formula; space group; system; functional; remark; result; observed
In2AsP; Imma; -; PET-OMAD-S (machine-learned potential); -; "G_Hill 31.30 GPa; isotropic Young's modulus in the Voigt–Reuss–Hill (VRH) scheme 81.56 GPa; highest Gamma-point phonon wavenumber of the calculated cell 244.2 cm^-1; energy relative to the ordered P4/nmm structure 1.273 meV per atom; ν_H 0.303; longitudinal sound velocity v_l (polycrystalline) 4.131 km s⁻¹"; -
Pt5Al; Cmmm; -; r2SCAN+SOC; doubtful: it includes the strain energy of another functional's geometry; E_f -0.46 eV/atom; -
MgIn2HfO6; R-3; -1% uniaxial strain along [1-100]; DFT-HSE06; -; "unit-cell parameter a 5.376 angstrom; c-axis lattice parameter 14.66 angstrom; mass density 7.123 g/cm³; average nearest-neighbor distance 2.080 angstrom; minimum first-shell coordination distance d_min of O 2.075 angstrom; longest O bond length in the first coordination shell 2.374 angstrom"; -
Zr2C; P-3m1; -; DFT-r2SCAN; -; E_f -0.73 eV/atom; -
Mn2Fe5In; I4/mmm; lattice parameters set to Mn2Fe5Al values; optB88-vdW; -; "electronic density of states near the Fermi level (within about 0.2 eV) 1.136 states/eV per atom; spin polarization around the Fermi energy 50.96 %; maximum local spin moment 2.409 μB"; -
Pb2Mg5S4Se3; R3m; -; DFT-r2SCAN; -; E_f -1.22 eV/atom; -
Bi2Ir2O7 (bismuth iridate); Fd-3m; -; WC; -; volume per atom 12.5 A^3/atom; -
La2Ni3; Cmce; -; DFT-r2SCAN; -; "unit-cell parameter a 4.966 angstrom; unit cell dimension b 9.571 angstrom; c-axis lattice parameter 7.961 angstrom; mass density 7.967 g/cm³; average nearest-neighbor distance 2.658 angstrom; minimum first-shell coordination distance d_min of Ni 2.483 angstrom"; a = 5.114, b = 9.732, c = 7.907 Å (diffraction, on the paper's own axes)
Li2InBiBr6; R-3; -; TM; -; E_f -1.20 eV/atom; -
Sc2BiSb; P-6m2; -; DFT-PBEsol; -; volume per atom 25.6 A^3/atom; -
Hf4ZrS6Se4; P3m1; external pressure of 1 GPa; HSE06+D3; doubtful: the result may have an error that comes from the set-up or the analysis; CBM effective mass 0.62 m_e; -
In5AlP4Sb2; P3m1; -; SevenNet-l3i5 (machine-learned potential); -; volume per atom 28.5 A^3/atom; -